Computed values

cubic Laves phase LuIr$_2$ was studied in BLYP, where its lattice parameter a equals 7.624 Å. Measurements on LuIr2 (Fd-3m) find a = 7.453 Å (diffraction).
Within HSE06+D3, HfGeO4 [I41/a] is found to have a compression modulus of 249 GPa. In the lab, it shows a bulk modulus of 242 GPa.
Within HSE06+D3, manganese(II) titanate-I (remark: D3 may have made this false) is found to have a calculated min. direct gap of 3.67 eV.
Sr5Nb4O15 [P-3c1] was studied in r2SCAN+D4, where its atomic volume equals 13.2 Å^3/atom. In the lab, it shows a volume of 13.30 Å³/atom (293 K, diffraction).
Within r2SCAN, CeIr$_2$ [#227] is found to have a magnetization M of 0.13 Bohr magnetons per atom.
CsSmCdSe3 [Cmcm] was studied in HSEsol (remark: 4f levels left out), where its calculated min. direct gap equals 2.96 eV. In experiments on it, the band gap is 2.45 eV (single crystal, (001) face).
rhombohedral silver tantalate [#161] was studied in LAK, where its calculated min. direct gap equals 2.86 eV.
gamma-Ni$_{31}$Si$_{12}$ was studied in PBE+D3, where its magnetization M equals 0.00 Bohr magnetons per atom.
Within HSE06, GdPd$_3$ [#221] is found to have a magnetization M of 1.77 Bohr magnetons per atom. When GdPd3 (Pm-3m) is measured, the saturation moment per atom is 1.75 μB (cubic AuCu3 type, 1.8 K, isothermal magnetisation).
Within vdW-DF2, olivine cobalt(II) orthosilicate is found to have a local spin moment on Co of 2.47 Bohr magnetons. Measurements on it find an ordered moment of 3.35 μB (single crystal, for Co, 2.5 K, Co2 (4c) site, neutron diffraction).
rock-salt NaF [Fm-3m] was studied in revPBE+D3, where its low-frequency dielectric constant equals 5.0. Experimentally, NaF (Fm-3m) has a static permittivity of 5.08 (298 K, at 5 kHz).
Within rVV10, GaF3 [R-3c] is found to have a ΔH$_f$ of -2.69 eV per atom. Experiment gives GaF3 (R-3c) a formation enthalpy of -1163 kJ/mol, or -3.0134 eV/atom (hexagonal).
Within BLYP, tetragonal potassium azide is found to have a lattice parameter a of 6.278 Å and a lattice parameter c of 7.363 Å. Experimentally, it has a = 6.073, c = 7.144 Å (tetragonal, single crystal, 298 K, single-crystal X-ray diffraction).
Within r2SCAN+rVV10, orthorhombic barium orthosilicate [#62] is found to have a lattice parameter a of 7.498 Å, a lattice parameter b of 5.766 Å and a lattice parameter c of 10.186 Å. In the lab, it shows a = 7.513, b = 5.772, c = 10.225 Å (diffraction, on the paper's own axes).
Within PBEsol, PbVO$_3$Cl [#62] is found to have a ΔH$_f$ of -1.93 eV per atom.
rock-salt CsF [Fm-3m] was studied in PBEsol, where its atomic volume equals 26.4 Å^3/atom. Experiment gives it a volume of 27.11 Å³/atom (diffraction).
Within PBE0, double perovskite barium gadolinium niobate [#87] is found to have a ΔH$_f$ of -3.18 eV per atom.
C15 LuRh2 [Fd-3m] (on the r2SCAN structure) was studied in RPA, where its ΔH$_f$ equals -0.70 eV per atom.
tetragonal zirconium dioxide was studied in PBE+D3, where its atomic volume equals 11.3 Å^3/atom. In the lab, it shows a volume of 11.16 Å³/atom (diffraction).
Within MS2, SrHI$_3$O$_9$ [#14] is found to have an atomic volume of 15.0 Å^3/atom.
Within revPBE+D3, zircon-type ytterbium orthovanadate is found to have a ΔH$_f$ of -2.62 eV per atom.
Within optB86b-vdW, K2Ca(CO3)2 [R-3m] is found to have a lattice parameter a of 5.398 Å and a lattice parameter c of 17.803 Å. Experiment gives it a = 5.387, c = 18.16 Å (diffraction).
Within optB88-vdW, sodium β-alumina (NaAl$_{11}$O$_{17}$) is found to have a ΔH$_f$ of -3.25 eV per atom.
Within BEEF-vdW, FeOCl [Pmmn] is found to have a ΔH$_f$ of -1.14 eV per atom. In experiments on FeOCl (Pmmn), the formation enthalpy is -407.1 kJ/mol (298 K).